Computed values

crystal; symmetry; system; method; remark; result; lab value
Mg5CdO6; P2/m; -; r2SCAN; -; formation energy from the elements -2.7 eV/atom; -
Pt3HgO6; Cmmm, orthorhombic; -; PBEsol; -; K0 216 GPa; -
Ag2GaO4; I41/a, tetragonal; -; HSE06; -; formation energy from the elements -0.3 eV/atom; -
Zn2GeO4; I-42m, tetragonal; on the lattice of Zn2SiO4; r2SCAN; -; theoretical direct gap Eg,dir 2.805 eV; unstrained Zn2GeO4 (R-3): band gap = 4.68 eV
ordered In0.2Ga0.8P0.6As0.4; R3m, rhombohedral; -; HSE06; -; average volume per atom 22 Å³/atom; -
Ba3LaN4; I4/mmm, tetragonal; -; HSE06; -; D(E) averaged from about 0.2 eV below to about 0.2 eV above EF 0.325 states/eV per atom; -
Y2O2S; C2/c, monoclinic; -; SevenNet-l3i5 (machine-learned potential); -; formation energy from the elements -3.1 eV/atom; -
ordered PbS0.125Se0.75Te0.125; Cmmm, orthorhombic; -; PET-OMAD-S (machine-learned potential); -; lowest zone-center optical phonon frequency (negative if imaginary) 23.76 1/cm; -
InSnS3; P-31m, trigonal; -; optPBE-vdW; -; average volume per atom 26 Å³/atom; -
Zr4PdZn; P4/mmm; -; HSE06; -; average volume per atom 20 Å³/atom; -
LuHf3Pd4; Cm; -; r2SCAN; -; "D(E) averaged from about 0.4 eV below to about 0.4 eV above EF 0.621 states/eV per atom; energy of mixing ΔE_mix (reference states: LuPd and HfPd, both in space group Cmcm) 14.62 meV per atom"; -
Sr2CdBi2; Cmc21, orthorhombic; -; LAK; doubtful: it includes the strain energy of another functional's geometry; formation energy from the elements -0.7 eV/atom; -
YAlO3; P21/m; -; LDA; without LO-TO splitting; highest phonon wavenumber at q = 0 (without LO–TO splitting) 786 1/cm; -
MnNi3Ga2; P-3m1, trigonal; +0.75% biaxial strain in the (0001) plane; PBEsol; -; lowest zone-center optical phonon frequency (negative if imaginary) 95.18 1/cm; -
B20 RuGe; P213; +0.75% biaxial strain in the (111) plane; PBEsol; doubtful: the gap is so narrow that the bands may be crossed or inverted; theoretical direct gap Eg,dir 0.239 eV; unstrained RuGe (B20 cubic, P213): band gap = 0.15 eV (ceramic, electrical resistivity)
Sr3CaN2Br2; R-3m; -; SevenNet-0 (machine-learned potential); -; lowest zone-center optical phonon frequency (negative if imaginary) -49.42 1/cm; -
YTiAl; P4/nmm, tetragonal; on the lattice of YHfAl; r2SCAN+SOC; -; D(E) averaged from about 0.2 eV below to about 0.2 eV above EF 1.178 states/eV per atom; -
ordered Mg0.5Cd0.25Zn0.25O; P-4m2, tetragonal; at 2 GPa; SCAN0; -; theoretical direct gap Eg,dir 3.904 eV; -
2H-WS2; -; +2% uniaxial strain along [1-100]; GFN1-xTB (tight binding); doubtful: it relaxed to a cell whose proportions differ from the given one's by over 8%; average volume per atom 17 Å³/atom; unstrained WS2 (P63/mmc): volume = 17.68 Å³/atom (diffraction)
IrNiCu2; Pmm2, orthorhombic; -; r2SCAN; -; "lattice constant a 2.579 Å; unit-cell parameter b 3.613 Å; c 5.172 Å; density 13.02 g/cm^3; average nearest-neighbour interatomic distance 2.532 Å"; -
Ru3Ge2; P-3m1, trigonal; -; PET-MAD-S 1.6 (machine-learned potential); without LO-TO splitting; highest phonon wavenumber at q = 0 (without LO–TO splitting) 275 1/cm; -
ordered In0.5Al0.5P; P3m1, trigonal; at 1 GPa; PBEsol; without LO-TO splitting; highest phonon wavenumber at q = 0 (without LO–TO splitting) 417 1/cm; -
w-AlN; -; -; PBEsol; -; εs 9; static permittivity = 9.14 (wurtzite)
CsNaTe; P-6m2, hexagonal; -; PET-OMAD-S (machine-learned potential); -; K0 14 GPa; -